| formula | space group | system | functional | remark | result | measured |
|---|---|---|---|---|---|---|
| MgZnO2 | P4/mmm | - | vdW-DF-cx | - | theoretical direct gap Eg,dir 2.756 eV | MgZnO2 (alloy, P63mc): band gap 4.5 eV (film) |
| zinc cadmium gallium oxide ZnCdGa4O8 | F-43m | ε_biax = -3% in the (001) plane | GGA-PBEsol | - | theoretical energy gap 2.05 eV | - |
| TiNbO4 | I-4m2 | - | r²SCAN | - | N(E) within ~0.2 eV of EF 0.425 states/eV per atom; spin polarization near the Fermi level 78.50 %; highest spin magnetic moment among all atomic sites 0.506 μ_B; E − E(I41/a) -82.95 meV/atom | - |
| SnSi7C8 | R3m | - | PET-OMat-S+D3(BJ) (machine-learned potential) | - | frequency of the lowest Γ-point optical mode (negative values denote imaginary frequencies) 79.55 cm⁻¹ | - |
| InBN2 | Cm | - | GGA-PBEsol | doubtful | static k value 26.9 | - |
| WC-type NbN | - | ε_biax = -2.4% in the (0001) plane | GGA-PBE | - | theoretical energy gap 0.00 eV | unstrained NbN (δ, cubic, Fm-3m): band gap 0 eV (a metal, no gap) |
| Ga3P2Sb | P3m1 | ε_biax = -3% in the (0001) plane | r²SCAN | - | relative change in the (0001) interplanar spacing 1.334 % | - |
| gallium phosphide GaP | - | two-dimensional (2D) nanosheet | GGA-PBE | - | frequency of the lowest Γ-point optical mode (negative values denote imaginary frequencies) -89.32 cm⁻¹ | - |
| B2 AlNi | Pm-3m | - | EAM (force field) | - | longitudinal wave velocity of the polycrystalline aggregate 4.971 km/s; transverse sound velocity vt of the polycrystalline aggregate 2.133 km/s; θD from the mean sound velocity 302.7 K | - |
| intermetallic LaAlPb | I41md | - | r2SCAN+D3(BJ) | doubtful: it includes the strain energy of another functional's geometry | formation energy from the elements -0.51 eV atom⁻¹ | - |
| silver antimonide Ag3Sb | Pmm2 | - | PBE+D3(BJ) | doubtful: it includes the strain energy of another functional's geometry | E − E(Pmmn) 59.09 meV/atom | - |
| Sn2STe | P4/mmm | at 1 GPa | r²SCAN | - | frequency of the lowest Γ-point optical mode (negative values denote imaginary frequencies) -127.3 cm⁻¹ | - |
| hexagonal CdS | - | - | PET-MAD-S 1.6+D3(BJ) (machine-learned potential) | without LO-TO splitting | highest optical phonon frequency at Γ 306 cm⁻¹ | CdS (F-43m): highest zone-centre phonon 246 cm⁻¹ (film, 4.1 nm, 100 K, in situ resonant Raman) |
| CdSiS3 | - | two-dimensional (2D) nanosheet | GGA-PBE | doubtful | E_vac − EF 4.99 eV | - |
| 2H-WSe2 | P63/mmc | -2.4% biaxial strain in the (0001) plane | GFN1-xTB (tight binding) | without LO-TO splitting | highest optical phonon frequency at Γ 319 cm⁻¹ | unstrained WSe2 (P63/mmc): highest zone-centre phonon 310 cm⁻¹ (resonant Raman scattering) |
| intermetallic FeAg3 | Pm-3m | - | GGA-PBE | not the ground state | N(E) within ~0.2 eV of EF 1.432 states/eV per atom; average Fermi velocity 2.348 10⁵ m/s; spin polarization near the Fermi level -76.53 %; highest spin magnetic moment among all atomic sites 3.006 μ_B | - |